Computed values

## S (elemental sulfur) (P3_221), at 1.5 GPa
PBE+D3(BJ) results
ΔV/V: -10.33 %

## C15 ZrV2 (Fd-3m), -3.6% biaxial strain in the (001) plane, other dimensions held
GGA-PBEsol results
N(E) within ~0.2 eV of E_F: 1.561 states/eV per atom
strain-induced change in total energy: 43.91 meV per atom
half-trace of the in-plane stress tensor (compression negative): -13.50 GPa

## CdZnSe2 (R3m), +1% biaxial strain in the (0001) plane
HSE06@PBE results
calculated E_g^dir: 1.685 eV
experiment: unstrained CdZnSe2 (alloy, F-43m): band gap = 2.1 eV (experimental value quoted from Adachi's 2009 compilation)

## Al6N5P (P3m1), biaxially strained by +2% in the (0001) plane, cell otherwise fixed
RPBE results
N(E) within ~0.4 eV of E_F: 0.050 states/eV per atom

## RbInH4 (I-4m2)
GGA-PBEsol results
density ρ: 3.106 g/cm^3
average distance from each atom to its closest neighbor: 1.964 Å
unit-cell parameter a: 7.091 Å
lattice parameter c: 4.346 Å
average In-site bond length (4 nearest neighbors): 1.770 Å

## CaHBO3 (P2_1/c), +2% isotropic strain within the (001) plane
GGA-PBE results
directional harmonic mean hole mass ⟨1/m_h*⟩⁻¹: 2.916 m_e
strain-induced change in total energy: 3.180 meV per atom
half-trace of the in-plane stress tensor (compression negative): 2.534 GPa

## Y2GaSn2As (Amm2), uniaxial [100] strain of -1.6%
MACE-MPA-0 (machine-learned potential) results
strain-induced change in total energy: 1.619 meV per atom
uniaxial tensile stress (negative in compression): -1.376 GPa

## nisbite (nickel diantimonide), +0.8% isotropic strain within the (010) plane
PET-MAD-S 1.6 (machine-learned potential) results
atomic volume: 21.4 A^3/atom
experiment: unstrained NiSb2 (Pnnm): volume = 20.95 Å³/atom (diffraction)

## Sr2LaIn (Fm-3m)
PET-OMat-S (machine-learned potential) results
E_form: 0.02 eV atom⁻¹

## Ge2BiSbTe5 (R3m), +1.6% biaxial strain in the (0001) plane
rev-vdW-DF2 results
strain-induced change in total energy: 3.207 meV per atom
half-trace of the in-plane stress tensor (compression negative): 1.108 GPa

## ordered Ge0.5Si0.5O2 (Cmmm), uniaxial [100] strain of +1.2%
GGA-PBEsol results
softest optical mode frequency at q = 0 (negative if unstable): 182.9 1/cm
mean high-frequency relative permittivity: 3.939

## Pb3Ga5 (C222), lattice parameters set to Pb3Sn5 values
r²SCAN results
remark: doubtful: a control may not isolate what it is meant to, or may not be quite as described
N(E) within ~0.2 eV of E_F: 0.510 states/eV per atom